formula & symmetry & case & theory & calculated smallest direct gap [eV] & expt. \\
\hline
LiGaBr4 & Cmmm & on the lattice of LiAlBr4 & GW (G0W0 from PBE) & 2.927 & - \\
YTaO4 & P-4m2 & - & DFT-PBEsol & 2.885 & YTaO4 (C2/c): optical gap 5.0 eV (single crystal, absorption edge from Tauc plots of polarized transmittance) \\
t-zirconium dioxide & - & - & DFT-PBEsol & 4.061 & ZrO2 (tetragonal, P42/nmc): smallest direct gap 5.87 eV (film, nanostructure, 5 nm layers in Al2O3 nanolaminate, Al2O3 absorption subtracted, optical transmission and reflection) \\
BaGa2As2 & P21/c & - & GLLB-SC & 2.332 & - \\
lead(II) bromide & P4$_{2}$/mnm, #136 & - & HSE06@PBE & 3.306 & PbBr2 (Pnma): band gap 4.1 eV (8 K, two-photon excitation spectroscopy) \\
rhombohedral LaGaO3 & R-3c & on the lattice of GdGaO3 & hybrid DFT (HSE06) & 5.675 & unstrained LaGaO3 (orthorhombic perovskite, Pnma): band gap 4.4 eV \\
lithium aluminum disulfide & R3m, #160 & - & r2SCANh & 2.862 & - \\
Al$_{5}$Y$_{2}$BN$_{8}$ & P3m1, #156 & 9 GPa & hybrid DFT (HSE06) & 3.510 & - \\